KInS₂ [C2/c, No. 15] by vdW-DF-cx -> formation energy per atom -0.99 eV atom⁻¹
PbCrO4 [P21/c] by revPBE+D3 (remark: D3 may have made this false) -> elastic tensor component C33 51.7 GPa, elastic tensor component C44 18.1 GPa, elastic tensor component C66 13.4 GPa
L12 Fe₃Pt by BLYP -> Fe spin moment 2.78 μB, Pt spin moment 0.39 μB [observed: ordered moment = 2.7 μB (for Fe), ordered moment = 0.5 μB (Cu3Au type, for Pt, 4.2 K, atomically ordered)]
MnGeO₃ [Pbca, No. 61] by B3LYP -> Debye characteristic temperature 422 K [observed: Debye temperature = 230 K (orthopyroxene (enstatite type), calorimetric, from heat capacity between 15.6 and 29 K)]
α-PdSn₂ by PBE+D3 -> atomic volume 21.6 Å^3/atom [observed: volume = 21.37 Å³/atom (diffraction)]
BaZnF4 [Cmc21] by HSEsol -> atomic volume 14.6 Å^3/atom [observed: volume = 14.85 Å³/atom (295 K, diffraction)]
rock-salt KBr, crystal structure from r2SCAN with D4 dispersion by DFT (r2SCAN) -> high-frequency relative permittivity 2.46 [observed: electronic permittivity = 2.33 (NaCl structure, square of refractive index)]
RbH2PO4 [I-42d] by B3LYP -> formation energy per atom -1.90 eV atom⁻¹ [observed: formation enthalpy = -1562.9 kJ/mol (298 K)]
LuCoC2 [Amm2] by DFT (r2SCAN) -> a 3.446 Å, cell parameter along the b axis 4.444 Å, unit-cell parameter c 5.915 Å [observed: a = 3.421, b = 4.488, c = 5.989 Å (295 K, powder X-ray diffraction, on the paper's own axes)]
SrB₆ [Pm-3m, No. 221] by revPBE -> formation energy per atom -0.45 eV atom⁻¹ [observed: formation enthalpy = -50.4 kcal/mol (298 K)]
AgNbO₃ [Pbcm, No. 57] by DFT (r2SCAN) -> formation energy per atom -2.08 eV atom⁻¹
Th₇Rh₃ [P6₃mc, No. 186] by DFT (r2SCAN) -> atomic volume 27.3 Å^3/atom [observed: volume = 27.40 Å³/atom (diffraction)]